Calculated properties

Crystal  Symmetry  System  Functional  Remark  Result  measured
AlB5N6  Amm2  P = 2 GPa  rev-vdW-DF2  -  maximum first-shell bond length around aluminum 1.722 angstrom; (V − V0)/V0 -5.136 %  -
MnCoSe  F-43m  cell parameters taken from MnCoTe  revPBE  -  density of states N(E) averaged over approximately EF ± 0.2 eV 0.731 states/eV per atom; mean magnitude of the group velocity on the Fermi surface 2.363 10⁵ m/s; spin polarisation in the vicinity of the Fermi level 96.09 %; largest local spin magnetic moment μ_spin 3.506 μB  -
Co3Ni2Si10  Immm  -3% biaxial strain in the (100) plane  PBE  -  V/N 12.5 Å³/atom  -
La5In3  P63/mcm  -  PBE+D3(BJ)  doubtful: it relaxed to a cell whose proportions differ from the given one's by over 8%  V/N 32.7 Å³/atom  -
BaSb2O6 (barium metaantimonate)  P-31m  -  r2SCAN  -  V/N 15.8 Å³/atom  volume = 15.59 Å³/atom (294 K, diffraction)
Cu2SnS3  Cm  +1% uniaxial strain along [100]  PBEsol  -  density of states N(E) averaged over approximately EF ± 0.4 eV 0.352 states/eV per atom; strain energy 0.344 meV/atom; σ (uniaxial, tension positive) 0.548 GPa  -
Cu2O (red copper oxide)  R-3m  uniaxial strain ε = +2.4% along [1-100]  mBJ  -  calculated lowest direct bandgap 1.334 eV  unstrained Cu2O (Pn-3m): band gap = 2.17 eV
SiC (carborundum)  Pmm2  -  PBE  -  density of states N(E) averaged over approximately EF ± 0.4 eV 0.126 states/eV per atom  -
NiAg2Al3  P4/mmm  under biaxial strain of +1.5% in the (001) plane, other dimensions fixed  WC  -  calculated band-gap energy 0.00 eV  -
Y2InGaO6  P-3m1  -  mBJ  doubtful  directionally averaged hole effective mass (harmonic mean) 2.734 m_0  -
VSn4S9Se  P3m1  under biaxial strain of +2.4% in the (0001) plane, other dimensions fixed  LDA  -  density of states N(E) averaged over approximately EF ± 0.4 eV 0.229 states/eV per atom; spin polarisation in the vicinity of the Fermi level 70.17 %; largest local spin magnetic moment μ_spin 1.194 μB  -
BiNbS2Se2  -  2D slab, in-plane εxx = εyy = +4.5%  revPBE  -  strain energy 27.62 meV/atom; average in-plane stress σ2D (+ tensile, − compressive) 2.012 N/m  -
Hf3ZrO8  I-42m  -  PBEsol  -  electron effective mass 0.81 m_0  -
SnSi3O8  C2  -  PBE  -  V/N 14.6 Å³/atom  -
CsNaNiF6  F-43m  -  MACE-MPA-0 (machine-learned potential)  -  V/N 17.5 Å³/atom  -
SnSi7C8  R3m  under biaxial strain of +1% in the (0001) plane, other dimensions fixed  GFN1-xTB (tight binding)  -  directionally averaged hole effective mass (harmonic mean) 3.080 m_0  -
La4Hf3O12  R-3  cell parameters taken from La4Ti3O12  PBE  -  electron effective mass 1.40 m_0  -
Ba2ZrFeO6  Fm-3m  -  PBE  -  formation enthalpy -2.56 eV atom⁻¹  -
TiMo3CN3  P3m1  +1.12% shear strain between [1-100] and [0001]  LDA  -  calculated band-gap energy 0.00 eV  -
GeSi2O6  C222  +1.6% isotropic strain within the (010) plane  rigid-ion Morse (force field)  -  V/N 15.1 Å³/atom  -
AgLi3H8N4  I-4  -  LDA  doubtful: it includes the strain energy of another functional's geometry  formation enthalpy -0.52 eV atom⁻¹  -
TiSn2S3Se3  P3m1  uniaxial strain ε = -1.6% along [1-100]  PBE+D3(BJ)  doubtful: the cells may differ in a second way, such as a distortion that only some of them made, so their differences needn't come from the stated change  mean distance to the closest neighbouring atom 2.558 angstrom; minimum distance from Ti to its nearest neighbors 2.433 angstrom; maximum first-shell bond length around titanium 2.635 angstrom  -
delta2-molybdenum mononitride  -  +4.5% axial strain along [11-20] at fixed cross-section  PET-OMat-S (machine-learned potential)  -  strain energy 29.43 meV/atom; σ (uniaxial, tension positive) 19.64 GPa  -
InScO3  R32  -  SevenNet-0 (machine-learned potential)  without LO-TO splitting  ω_max(Γ) 586 cm-1  -